Computed values

Task: estimate the DFT-PBEsol result for InGaAl2N4 [Cm].
Answer: a-axis length 11.90 Å, b-axis lattice constant 3.223 Å and c lattice constant 5.604 Å

Q: What does SevenNet-l3i5 (machine-learned potential) give for a neutral vacancy on the O sublattice (site 5 of 6) in MgCdSn2O6 [Cm] (30-atom cell, from the pure elements)?
A: The energy of formation is 4.17 eV.

Task: estimate the DFT-PBE result for the (101) surface of CuAu-type NiPt (17.4 Å film).
Answer: density of states N(E) averaged over approximately EF ± 0.2 eV 1.513 states/eV per atom, spin polarisation in the vicinity of the Fermi level -58.37 % and largest local spin magnetic moment μ_spin 0.846 Bohr magnetons

Q: What does r2SCAN+rVV10 give for Pb2SeSO6 [Pm]?
A: The directionally averaged hole effective mass (harmonic mean) is 1.808 m_0.

As measured, FeI2 (P-3m1) has an ordered moment of 3.7 μB (for Fe).
Q: What does DFT-r2SCAN give for FeI2 [P-3m1]?
A: The density of states N(E) averaged over approximately EF ± 0.4 eV is 0.770 states/eV per atom, the spin polarisation in the vicinity of the Fermi level is -99.83 % and the largest local spin magnetic moment μ_spin is 3.566 Bohr magnetons.

Task: estimate the DFT-PBEsol result for CsK3Ag2Bi2 [Pm].
Answer: computed E_gap 0.79 eV

Task: estimate the HSE06@PBE result for As2PN5 [Cm].
Answer: computed E_gap 3.27 eV

Task: estimate the DFT-PBE result for the (100) surface of Ti3Pt2NiGe3 [I-4m2] (6.2 Å film).
Answer: work function φ 4.34 eV